SnNiPd [P4/nmm, no. 129]
functional: r2SCAN+rVV10
density of states within about 0.2 eV of the Fermi level: 0.250 states/eV per atom

Pb<sub>2</sub>GeSi<sub>7</sub> [Imm2, no. 44]
functional: r2SCAN meta-GGA
remark: without LO-TO splitting
highest zone-center phonon: 462 cm⁻¹

Pd<sub>3</sub>Ni<sub>3</sub>Ti<sub>2</sub> [C222, no. 21]
functional: HSE06 hybrid DFT
volume: 13.2 Å³ per atom

LiLaPbSeTe<sub>2</sub> [Cmcm, no. 63]
functional: DFT (PBEsol)
formation energy: -1.05 eV per atom

Pb<sub>3</sub>Si<sub>2</sub>Ge [Cm, no. 8]
functional: DFT (PBEsol)
density of states within about 0.4 eV of the Fermi level: 0.138 states/eV per atom
highest zone-centre vibration of the computed cell: 354.4 cm⁻¹

BaAs<sub>3</sub> [C2/m, no. 12], biaxial ε<sub>∥</sub> = -0.8%, (001) plane
functional: r2SCAN meta-GGA
lowest optical phonon at the zone centre (negative if imaginary): 40.47 cm⁻¹

Al<sub>2</sub>Fe<sub>3</sub>Ge [P-3m1, no. 164]
functional: PET-OMat-S (machine-learned potential)
formation energy: -0.27 eV per atom

SnSrK<sub>2</sub>Te<sub>4</sub> [I-42m, no. 121]
functional: DFT (PBEsol)
remark: doubtful
mean electronic relative permittivity: 7.390
long-wavelength refractive index (mean over directions): 2.719

Pb<sub>3</sub>STe<sub>2</sub> [P-3m1, no. 164]
functional: HSE06 hybrid DFT
calculated band gap: 0.99 eV

Ga<sub>4</sub>MgAs<sub>4</sub>Se [R3m, no. 160]
functional: r2SCAN meta-GGA
formation energy: -0.62 eV per atom

PbSn<sub>4</sub>SeTe<sub>4</sub> [Cm, no. 8]
functional: DFT (PBEsol)
elastic Debye temperature: 213.5 K
lab value: Pb0.2Sn0.8Se0.2Te0.8 (alloy, Fm-3m): Debye temperature 190.5 K (from elastic constants, from measured sound speeds)

O [P4<sub>2</sub>/mnm, no. 136], at p = 3 GPa
functional: rVV10
largest spin moment on one atom: 0.812 μB

Rb<sub>2</sub>ICl [Amm2, no. 38]
functional: DFT (PBEsol)
hole mass (harmonic mean over directions): 1.630 m_e
shear modulus (Hill average): 5.84 GPa
Young's modulus (Hill average): 15.10 GPa
highest zone-centre vibration of the computed cell: 112.4 cm⁻¹
energy of mixing from RbI and RbCl in the P63/mmc structure: 21.48 meV/atom
Poisson's ratio (Hill average): 0.293

Co<sub>4</sub>SiGe [Imma, no. 74], lattice fixed to that of Pd<sub>4</sub>SiGe
functional: r2SCAN meta-GGA
remark: doubtful
lowest optical phonon at the zone centre (negative if imaginary): -761.0 cm⁻¹

SrSiN<sub>2</sub> [I-42d, no. 122]
functional: WC
volume: 13.1 Å³ per atom
lab value: SrSiN2 (P21/c): volume 13.81 Å³/atom (diffraction)

MoInO<sub>4</sub>F [C2/m, no. 12], -1.5% axial strain in the [001] direction
functional: DFT (PBEsol)
lowest optical phonon at the zone centre (negative if imaginary): 22.72 cm⁻¹
mean electronic relative permittivity: 3.050
long-wavelength refractive index (mean over directions): 1.746

TiHf<sub>4</sub>Sc [Amm2, no. 38], biaxial ε<sub>∥</sub> = +2.4%, (100) plane
functional: DFT (PBEsol)
volume: 21.6 Å³ per atom

AgCaO<sub>2</sub> [C2/m, no. 12]
functional: vdW-DF3-opt1
volume: 13.2 Å³ per atom

Be2Pb2BiSb3 [C2]
functional: r2SCAN meta-GGA
density of states within about 0.2 eV of the Fermi level: 0.114 states/eV per atom

GeClBr [C2/m, no. 12]
functional: GLLB-SC
calculated band gap: 4.12 eV

AuRb<sub>2</sub>Cl [R3m, no. 160]
functional: r2SCAN meta-GGA
remark: without LO-TO splitting
highest zone-center phonon: 124 cm⁻¹

Al<sub>2</sub>Ga<sub>2</sub>InAs<sub>5</sub> [I-4m2, no. 119], uniaxially strained by +3% along [110], zero transverse strain
functional: HSE06 hybrid DFT
remark: without LO-TO splitting
highest zone-center phonon: 373 cm⁻¹

Zr2ReRh [P4/mmm]
functional: LAK
remark: doubtful
mean Fermi velocity: 4.981 10⁵ m/s

AlBP<sub>2</sub> [P-4m2, no. 115], at p = 4 GPa
functional: TPSSh
calculated band gap: 1.17 eV

Zn<sub>2</sub>CuCd [P4/mmm, no. 123]
functional: HSE06 hybrid DFT
remark: doubtful: it includes the strain energy of another functional's geometry
formation energy: 0.00 eV per atom

MoVF<sub>6</sub> [R-3, no. 148], +1.5% axial strain in the [11-20] direction
functional: HISS
calculated band gap: 3.76 eV

Cs<sub>3</sub>AsS<sub>3</sub> [R3m, no. 160]
functional: r2SCAN meta-GGA
density: 3.790 g/cm³
mean distance to the nearest neighbour: 2.767 Å
lattice constant a: 11.06 Å
lattice constant c: 7.073 Å
mean distance from the As site to its 3 nearest neighbours: 2.253 Å

TaCo2B2 [I4/mmm], -1.5% biaxial strain in the (110) plane
functional: SevenNet-l3i5 (machine-learned potential)
volume: 9.6 Å³ per atom

TlY<sub>2</sub>CsS<sub>4</sub> [P-6m2, no. 187]
functional: MACE-MPA-0 (machine-learned potential)
bulk modulus: 41 GPa

HgCd<sub>3</sub>STe<sub>3</sub> [R3m, no. 160]
functional: DFT (PBEsol)
lowest optical phonon at the zone centre (negative if imaginary): 20.17 cm⁻¹
mean lattice thermal conductivity at 300 K: 1.567 W/(m K)
lattice thermal conductivity across the c axis at 300 K: 1.748 W/(m K)
mean lattice thermal conductivity at 300 K with a single isotope of each element: 1.580 W/(m K)

Al<sub>4</sub>PtIr [C2/m, no. 12]
functional: r2SCAN meta-GGA
volume: 14.3 Å³ per atom

InAsO<sub>4</sub> [Cmcm, no. 63]
functional: HSE06 hybrid DFT
formation energy: -1.47 eV per atom
lab value: InAsO4 (phase not stated): formation enthalpy -233.8 kcal/mol, or -1.69 eV/atom (298 K)